Calculated properties

orthorhombic Al₃SiTh₂ (Pmm2) by r2SCAN -> cell volume per atom 22.6 Å³ per atom
cubic ordered Mg₀.₂₅Hg₀.₇₅Se (P4̄3m) by HSE06 -> calculated smallest direct gap 0.76 eV, calculated energy gap including spin-orbit interaction 0.64 eV
orthorhombic AgInTe₃Zn (C222₁) by HSE06 -> calculated bandgap energy 1.21 eV
xenotime yttrium orthophosphate by r²SCAN+rVV10 -> incompressibility 156 GPa; vs experimental value: bulk modulus = 149 GPa (zircon, 300 K, synchrotron powder XRD)